Calculated properties

formula, space group, method, result, experiment
cubic SnBaO3, Pm-3m, GGA-PBE, theoretical min. direct gap 0.96 eV, "smallest direct gap = 3.1 eV (cubic perovskite, single crystal, optical transmission)"
Yb2Ni12P7, P-6, revPBE+D3, total magnetic moment per atom 0.00 μB per atom, -